Calculations on HfTiO4 (space group P-4m2) with r²SCAN+rVV10 (remark: doubtful: it includes the strain energy of another functional's geometry) yield an energy of formation of -3.57 eV per atom. Experimentally, HfTiO4 (orthorhombic alpha-PbO2 type, disordered, Pbcn) has a formation enthalpy of -2034 kJ/mol (powder, 298 K, oxide-melt solution calorimetry with tabulated oxide enthalpies). With DFT (PBE), we obtain for Ca3FeBSi2 (space group C2/m, no. 12) an energy of formation of -0.20 eV per atom. Calculations on GaAl5P3Sb3 (space group Cm, no. 8) with PBE+D3(BJ) (remark: doubtful: it includes the strain energy of another functional's geometry) yield an energy of formation of -0.24 eV per atom. With PET-OMat-S+D3(BJ) (machine-learned potential), we obtain for W2SSe3 (space group P-3m1) an energy of formation of -0.65 eV per atom. With DFT (r2SCAN), we obtain for Sn2WCrS8 (space group Pmm2, no. 25) (remark: doubtful: it includes the strain energy of another functional's geometry) an energy of formation of -0.28 eV per atom. With revPBE, we obtain for CoNiCuIn (space group F-43m) (remark: doubtful: it includes the strain energy of another functional's geometry) an energy of formation of 0.26 eV per atom. With DFT (PBEsol), we obtain for HfW3Ge2Si6 (space group Cm, no. 8) an energy of formation of -0.34 eV per atom. Calculations on Co2PCl (space group P3m1, no. 156) with DFT (PBEsol) yield an energy of formation of -0.12 eV per atom. With DFT (PBEsol), we obtain for IrCoNiSi6 (space group P3m1) an energy of formation of -0.54 eV per atom. With DFT (PBE), we obtain for In3PNSb (space group Imm2, no. 44) an energy of formation of 0.12 eV per atom. With vdW-DF-C09, we obtain for ScTe2As3Se (space group R3m, no. 160) (remark: doubtful: it includes the strain energy of another functional's geometry) an energy of formation of -0.26 eV per atom. Calculations on bismuth trioxide (space group Fdd2, no. 43) with DFT (PBEsol) yield an energy of formation of -1.21 eV per atom. As measured, Bi2O3 (monoclinic, P21/c) has a formation enthalpy of -574 kJ/mol, or -1.19 eV/atom (298 K). Calculations on PbSrIr2O6 (space group P-6m2) with DFT-LDA (remark: doubtful: it includes the strain energy of another functional's geometry) yield an energy of formation of -1.41 eV per atom. With PET-OMAD-S (machine-learned potential), we obtain for SiSn (space group F-43m) an energy of formation of 0.14 eV per atom. Calculations on BaZnNF (space group P4/nmm, no. 129) with LAK yield an energy of formation of -1.73 eV per atom. Calculations on Ho2Re4Ni5 (space group Ibam, no. 72) with DFT (PBE) yield an energy of formation of -0.01 eV per atom.